Simulation summary

When trigonal NbSi2C3 (space group P3m1) is calculated with DFT-PBEsol, the computed bandgap is 0.00 eV.
When orthorhombic Nb3TiO8 (space group Cmmm) is calculated with DFT-r2SCAN, the computed bandgap is 0.00 eV.
We ran DFT (LDA) on rhombohedral HgZnSSe (space group R3m) and found that its E_f is -0.50 eV atom⁻¹.
When orthorhombic Fe2PtNi (space group Pmmm) (+4.5% biaxial strain in the (010) plane) is calculated with EAM (force field), the V/N is 11.6 Å^3/atom.
When hexagonal AgCu2Sn (space group P-6m2) is calculated with DFT-r2SCAN, the average DOS within approximately ±0.2 eV of the Fermi level is 0.396 states/eV per atom and the mean Fermi speed is 9.885 10⁵ m/s.
We ran DFT-r2SCAN on PbSn4Se5 (space group I4/mmm) and found that its unit-cell parameter a is 4.278 Å, its c-axis lattice parameter is 30.26 Å, its D_calc is 6.458 g/cm³ and its mean nearest-neighbour (NN) spacing is 2.985 Å.
When rhombohedral aluminium carbide (-3% biaxial strain in the (0001) plane) is calculated with DFT-PBE, the lowest zone-centre optic mode frequency (negative when imaginary) is 164.6 cm⁻¹.
We ran PET-OMAD-S (machine-learned potential) on orthorhombic WPBi (space group Pmn21) and found that its bulk modulus B_0 is 116 GPa.
When monoclinic Cs5RbBr6 (space group P2/m) is calculated with DFT-PBE, the lowest zone-centre optic mode frequency (negative when imaginary) is 24.97 cm⁻¹.
We ran GFN1-xTB (tight binding) on orthorhombic In3P2As (space group Imm2) (remark: without LO-TO splitting) and found that its highest Γ-point phonon frequency is 340 cm⁻¹.
When LaScTa2O8 (space group Cm) is calculated with DFT-PBEsol, the unit-cell parameter a is 14.96 Å, the b lattice parameter is 3.892 Å, the c-axis lattice parameter is 5.487 Å, the D_calc is 7.019 g/cm³, the mean nearest-neighbour (NN) spacing is 1.981 Å and the conventional-cell β is 93.92 degrees.
When hexagonal MoSSe (space group P-6m2) (+3% biaxial strain in the (0001) plane) is calculated with GFN1-xTB (tight binding) (remark: doubtful: it relaxed to a cell whose proportions differ from the given one's by over 8%), the computed smallest direct gap is 0.343 eV.
We ran DFT-PBEsol on 21R-carborundum (-0.8% biaxial strain in the (0001) plane) and found that its unit-cell parameter a is 3.056 Å, its c-axis lattice parameter is 52.98 Å, its D_calc is 3.262 g/cm³, its mean nearest-neighbour (NN) spacing is 1.875 Å, its minimum first-shell distance around C is 1.874 Å and its longest center-to-vertex distance in the C coordination polyhedron is 1.892 Å. Experimentally, unstrained SiC (21R, R3m) has a = 3.08, c = 52.89 Å. Experimentally, unstrained SiC (phase not stated) has a density of 3200 kg/m³ (filament).
When orthorhombic VTi3Si4 (space group Pmmm) is calculated with r2SCAN+D3(BJ), the E_f is -0.52 eV atom⁻¹.
When trigonal Se (space group P3221) (at 2 GPa) is calculated with PBE+D3(BJ), the V/N is 22.9 Å^3/atom. Experiment gives Se (P3121) at ambient pressure a volume of 26.10 Å³/atom (diffraction).
We ran DFT-PBEsol on monoclinic Cu4In3AlO8 (space group P2/m) (-0.5% uniaxial strain along [001]) and found that its conduction-band effective mass is 0.51 m0.
We ran DFT-r2SCAN on tetragonal ThCu2Ge2 (space group P4/nmm) and found that its average DOS within approximately ±0.2 eV of the Fermi level is 0.264 states/eV per atom.
We ran DFT-PBE on TbFe4Sb12 (space group Im-3) and found that its V/N is 22.7 Å^3/atom.
We ran TPSS on orthorhombic Hf3MoN4 (space group Imm2) and found that its computed bandgap is 0.00 eV.
When Ni3Al4 (space group C2/m) is calculated with DFT-PBE, the average DOS within approximately ±0.2 eV of the Fermi level is 0.494 states/eV per atom.
We ran BLYP on Na2PdC2 (space group P-3m1) (at 2.5 GPa) and found that its computed smallest direct gap is 1.044 eV. In the lab, Na2PdC2 (P-3m1) at ambient pressure shows a smallest direct gap of 2.09 eV (powder, diffuse reflectance).
When monoclinic CaCd2ZnO4 (space group Pm) is calculated with DFT-PBE, the E_f is -1.54 eV atom⁻¹.
When trigonal Ga5AlN6 (space group P3m1) is calculated with r2SCAN0, the computed bandgap is 4.21 eV.
We ran DFT-PBE on monoclinic WO3 (space group P21/c) (-1.6% biaxial strain in the (001) plane) and found that its conduction-band effective mass is 0.46 m0. Experiment gives unstrained WO3 (P21/c) an electron mass of 0.9 m_e (298 K, approximate value).